DFT results

formula; symmetry; case; functional; remark; result; measured
SrCaSn2Te4; P2/m; -; PBEsol; -; hole mass (harmonic mean over directions) 0.259 m_e; -
InGaN2; No. 156; -; PBEsol; without LO-TO splitting; highest zone-center phonon frequency 647 cm-1; -
Mg2HgSn; No. 225; -; r2SCAN+D3(BJ); -; volume 21.9 Å³/atom; -
Hf2ZrN; No. 65; +2.4% uniaxial strain along [010], other dimensions held; rMS-RPBEl; -; "density of states within about 0.2 eV of the Fermi level 0.452 states/eV per atom; mean Fermi velocity 3.848 10⁵ m/s; energy relative to the unstrained cell 7.336 meV/atom; uniaxial stress, positive in tension 5.586 GPa"; -
Ta2V3Mo; No. 166; -; PBEsol; without LO-TO splitting; highest zone-center phonon frequency 404 cm-1; -
Pt4Ag; No. 87; on the lattice of Pt4Cu; HSE06; -; density of states within about 0.2 eV of the Fermi level 0.660 states/eV per atom; -
Ge2ScSbSe5; No. 160; -; rVV10; -; bulk modulus 34 GPa; -
BaLa2O4; Fd-3m; -; r2SCAN50; -; volume 20.3 Å³/atom; -
Co2AlSi; No. 225; +0.8% biaxial strain in the (110) plane; HISS; -; "density of states within about 0.2 eV of the Fermi level 0.187 states/eV per atom; spin polarisation near the Fermi level 18.09 %; largest spin moment on one atom 0.983 μB; energy relative to the unstrained cell 1.846 meV/atom; mean in-plane stress, positive in tension 3.431 GPa"; -
Mo7Rh; No. 123; -; r²SCAN; -; volume 15.5 Å³/atom; -
PbCd4SeTe4; No. 139; on the lattice of PbSn4SeTe4; r²SCAN; without LO-TO splitting; highest zone-center phonon frequency 105 cm-1; -
CaRh3InGe; P-6m2; -; LDA; -; volume 17.8 Å³/atom; -
GaAl2BAs4; R3m; -; HSE06; -; calculated band gap 0.85 eV; -
NiCuTe; No. 216; -; PBEsol; -; lowest optical phonon at the zone centre (negative if imaginary) 126.8 cm⁻¹; -
Ir2Cu2Ni; No. 12; -; HSE06; -; volume 13.0 Å³/atom; -
PbHfO3; No. 160; at 5 GPa; HSE06; -; volume 13.8 Å³/atom; PbHfO3 (Pbam) at ambient pressure: volume = 14.12 Å³/atom (diffraction)